Simulation summary

trigonal ordered Sn0.5Ge0.5 [P3m1], substitutional lead on the germanium site (PbGe) (site 1 of 3), 1 of 12 replaced / r2SCAN / unit-cell parameter a: 4.372 Å / length of lattice vector c: 10.80 Å / doped-site bond distance d_avg, averaged over the 4 nearest neighbours: 2.831 Å / volume change per atom: 2.626 %
Li2CuTeS3I [Cm] / PBE / unit-cell parameter a: 8.780 Å / length of lattice vector b: 7.605 Å / length of lattice vector c: 5.829 Å / crystal density: 3.662 g/cm3 / ⟨dNN⟩: 2.420 Å / ∠(a, c) of the conventional cell: 93.97 °
monoclinic As4P [Cm] / PBE+D3(BJ) / unit-cell parameter a: 13.41 Å / length of lattice vector b: 3.730 Å / length of lattice vector c: 9.184 Å
orthorhombic ordered Ge0.25Si0.75O2 [Cmmm], substitutional gallium on the silicon site (GaSi) (site 2 of 2), 1 of 6 replaced / r2SCAN / unit-cell parameter a: 6.070 Å / length of lattice vector b: 6.048 Å / length of lattice vector c: 5.529 Å / doped-site bond distance d_avg, averaged over the 6 nearest neighbours: 1.925 Å / volume change per atom: 3.552 %
monoclinic ordered Cd0.6Zn0.4S0.6Se0.4 [Cm], substitutional phosphorus on the sulfur site (PS) (next to 1 Cd and 3 Zn), 1 of 9 replaced / PBEsol / unit-cell parameter a: 13.39 Å / length of lattice vector b: 4.045 Å / length of lattice vector c: 9.957 Å / doped-site bond distance d_avg, averaged over the 4 nearest neighbours: 2.358 Å / volume change per atom: 0.019 %
pyrite-type CdS2 [Pa-3], Se substituting for S, 1 in 16 / r2SCAN / unit-cell parameter a: 6.371 Å / average distance from the dopant site to its nearest neighbor: 2.217 Å / volume change per atom: 1.043 %
Mo [Im-3m] / r2SCAN / unit-cell parameter a: 3.153 Å / crystal density: 10.16 g/cm3 / ⟨dNN⟩: 2.731 Å / minimum distance between any two atoms: 2.731 Å; vs experiment: a = 3.15 Å (bcc, 298 K), density = 10.2 g/cm³ (bcc, 298 K)
Sn3Ge [P3m1] / PBE / unit-cell parameter a: 4.537 Å / length of lattice vector c: 7.485 Å / crystal density: 5.336 g/cm3 / ⟨dNN⟩: 2.746 Å / d_min (non-H atoms only): 2.705 Å
monoclinic Mg4CdZnO6 [P2/m] / r2SCAN / unit-cell parameter a: 5.277 Å / length of lattice vector b: 3.037 Å / length of lattice vector c: 7.509 Å
RuB2 [Pmmn] / r2SCAN / unit-cell parameter a: 2.871 Å / length of lattice vector b: 4.641 Å / length of lattice vector c: 4.037 Å; vs experiment: a = 4.645, b = 2.865, c = 4.046 Å (orthorhombic layered, puckered boron honeycomb, powder x-ray diffraction, on the paper's own axes)
tetragonal ordered K0.5Na0.5TaO3 [P4/mmm], substitutional nitrogen on the oxygen site (NO) (4-fold site), 1 of 24 replaced / PBEsol / unit-cell parameter a: 3.970 Å / length of lattice vector c: 7.942 Å / doped-site bond distance d_avg, averaged over the 2 nearest neighbours: 2.019 Å / volume change per atom: 0.415 %
tetragonal ordered In0.625Ga0.375N [P-4] / PBE / unit-cell parameter a: 4.873 Å / length of lattice vector c: 9.661 Å / crystal density: 6.481 g/cm3 / ⟨dNN⟩: 2.046 Å / mean nearest-neighbour (NN) distance of indium for a coordination number of 4: 2.180 Å
rhombohedral ordered MgS0.5Se0.5 [R3m], substitutional chlorine on the selenium site (ClSe) (site 1 of 2), 1 of 8 replaced / r2SCAN / unit-cell parameter a: 4.113 Å / length of lattice vector c: 40.32 Å / doped-site bond distance d_avg, averaged over the 4 nearest neighbours: 2.637 Å / volume change per atom: 0.699 %
FePTe3, isolated sheet / PBE / unit-cell parameter a: 6.691 Å / thickness t measured between outermost atomic centres: 3.009 Å
cubic ordered GaSb0.75P0.25 [P-43m], substitutional lead on the gallium site (PbGa), 1 of 16 replaced / r2SCAN / unit-cell parameter a: 6.015 Å / doped-site bond distance d_avg, averaged over the 4 nearest neighbours: 2.860 Å / volume change per atom: 2.669 %
orthorhombic ordered TiGa0.5Al0.5 [Pmmm], substitutional tantalum on the titanium site (TaTi), +1% equibiaxial strain parallel to (001), a {100} plane of the underlying tetragonal lattice, Ta doping level 12.5% / PBE / unit-cell parameter a: 2.853 Å / length of lattice vector b: 4.070 Å / length of lattice vector c: 5.590 Å / doped-site bond distance d_avg, averaged over the 12 nearest neighbours: 2.846 Å / volume change per atom: 0.369 %